When Cr₂Pd in P4/nmm, no. 129 (under 2 GPa pressure) is calculated with MS-B86bl, the density of states within about 0.2 eV of the Fermi level is 0.847 states/eV per atom.

When Cd3ZnS4 in P-43m (at 6 GPa) is calculated with WC, the calculated band gap is 1.3 eV.

We ran HISS on SrCa3SiGeO8 in C2 and found that its volume is 14 Å³ per atom.

We ran LDA on HfAgGa in P6̄m2, no. 187 and found that its formation energy is -0.3 eV per atom.

When hexagonal Pd₂Ge (-2% (0001) biaxial strain) is calculated with MS-B86bl, the density of states within about 0.2 eV of the Fermi level is 0.211 states/eV per atom, the energy relative to the unstrained cell is 7.841 meV/atom and the mean in-plane stress, positive in tension is -3.912 GPa.

When V₃Cr in Immm, no. 71 is calculated with HSE06, the volume is 13 Å³ per atom.

When Cu₂CdSnTe₃S in Cm, no. 8 is calculated with r²SCAN, the calculated band gap is 0.2 eV.

We ran r²SCAN on Ca₄BiTe₂I in I4/mmm, no. 139 and found that its calculated band gap is 1.4 eV.

We ran PBEsol on AgAlO₂ (silver aluminate) in P6₃/mmc, no. 194 and found that its static dielectric constant is 11.

We ran PBEsol on Cs2SrZn2S4 in C2/m (remark: without LO-TO splitting) and found that its highest zone-center phonon frequency is 315 cm⁻¹.

When ScSnTe in P4/nmm is calculated with PBEsol, the lowest optical phonon at the zone centre (negative if imaginary) is 40.59 cm⁻¹.

We ran vdW-DF-cx on BaAlGaPo₄ in I222, no. 23 (remark: doubtful: the gap is so narrow that the bands may be crossed or inverted) and found that its calculated band gap is 0.1 eV.

We ran LDA on MnGa in P2₁3, no. 198 (under 10 GPa pressure) and found that its calculated band gap is 0.0 eV.

We ran PBEsol on Zr₃Mn₃Co₃Si₂Ge in Imm2, no. 44 and found that its bulk modulus is 207 GPa.

We ran HSE06 on Hf₂V₃Pt in R3̄m, no. 166 and found that its density of states within about 0.2 eV of the Fermi level is 0.621 states/eV per atom.

When YTaAs in I4/mmm, no. 139 (+0.75% (001) biaxial strain) is calculated with optB88-vdW, the volume is 21 Å³ per atom.

When InGaS2 in R3m (-1% uniaxial strain along [0001]) is calculated with HSE06+D3(BJ), the lowest optical phonon at the zone centre (negative if imaginary) is 28.03 cm⁻¹.

We ran r²SCAN on RbCdIrBr₄Cl₂ in C2, no. 5 (+2.4% (100) biaxial strain) and found that its lowest optical phonon at the zone centre (negative if imaginary) is 30.48 cm⁻¹, its mean electronic relative permittivity is 3.220 and its long-wavelength refractive index (mean over directions) is 1.794.

When Y3Rh2Ag in P4/mmm (+1.5% biaxial strain in the (001) plane) is calculated with SOGGA, the volume is 21 Å³ per atom.

We ran PBEsol on Zr₆PtSb₂ in P6̄2m, no. 189 (+3.6% (112̄0) biaxial strain) and found that its volume is 22 Å³ per atom.

When HfVW in P3m1, no. 156 is calculated with LAK, the density of states within about 0.2 eV of the Fermi level is 0.968 states/eV per atom and the mean Fermi velocity is 2.955 10⁵ m/s.

We ran HSE06+D3(BJ) on HfZrPtS₆ in P3m1, no. 156 (ε_biax = +2.25% in the (0001) plane, all other strains zero) and found that its calculated band gap is 1.2 eV.

We ran PBEsol on Rh₅Ni in P4/mmm, no. 123 (-1% [001] uniaxial strain) and found that its density of states within about 0.2 eV of the Fermi level is 1.431 states/eV per atom, its energy relative to the unstrained cell is 0.967 meV/atom and its uniaxial stress, positive in tension is -2.626 GPa.

We ran PET-OMat-S (machine-learned potential) on L12 MnPd₃ in Pm3̄m, no. 221 (remark: without LO-TO splitting) and found that its highest zone-center phonon frequency is 209 cm⁻¹.

We ran r²SCAN on SrGa₄O₇ in C2/c, no. 15 (-0.75% [010] uniaxial strain) and found that its lattice constant a is 13.53 Å, its lattice constant b is 9.145 Å, its lattice constant c is 5.720 Å, its density is 4.669 g/cm³, its mean distance to the nearest neighbour is 1.876 Å and its shortest distance from Ga to its first shell of neighbours is 1.796 Å. In experiments on SrGa4O7 (C2/c), a = 13.462, b = 9.22, c = 5.708 Å (powder XRD, on the paper's own axes).

When PbZnBr₂I₂ in C2/m, no. 12 is calculated with rVV10, the hole mass (harmonic mean over directions) is 0.623 m_e, the shear modulus (Hill average) is 7.97 GPa, the Young's modulus (Hill average) is 21.19 GPa and the Poisson's ratio (Hill average) is 0.328.

We ran PET-OMAD-S+D3(BJ) (machine-learned potential) on YAgTe₂ in P3̄m1, no. 164 and found that its volume is 26 Å³ per atom.

When MoRu₂Ni in P4/mmm, no. 123 is calculated with HSE06, the density of states within about 0.2 eV of the Fermi level is 0.400 states/eV per atom, the mean Fermi velocity is 6.949 10⁵ m/s, the shear modulus (Hill average) is 165.4 GPa, the Young's modulus (Hill average) is 421.7 GPa, the elastic constant C11 is 494.4 GPa and the elastic constant C12 is 181.0 GPa.

We ran r²SCAN on Ba₂OTe in P4/nmm, no. 129 ([001]–[100] shear strain: +3%) and found that its energy relative to the unstrained cell is 1.027 meV/atom and its shear stress is 0.339 GPa.

When PtGa in P6₃/mmc, no. 194 is calculated with TPSS, the density of states within about 0.2 eV of the Fermi level is 0.236 states/eV per atom.

We ran mTASK on RbNaZnS₂ in C2/c, no. 15 ([010]–[100] shear strain: +5.4%) and found that its calculated smallest direct gap is 5.399 eV.

We ran r²SCAN+D3(BJ)-ATM+SOC on BaCuBSe₃ in C2/m, no. 12 (remark: doubtful: it includes the strain energy of another functional's geometry) and found that its formation energy is -0.9 eV per atom.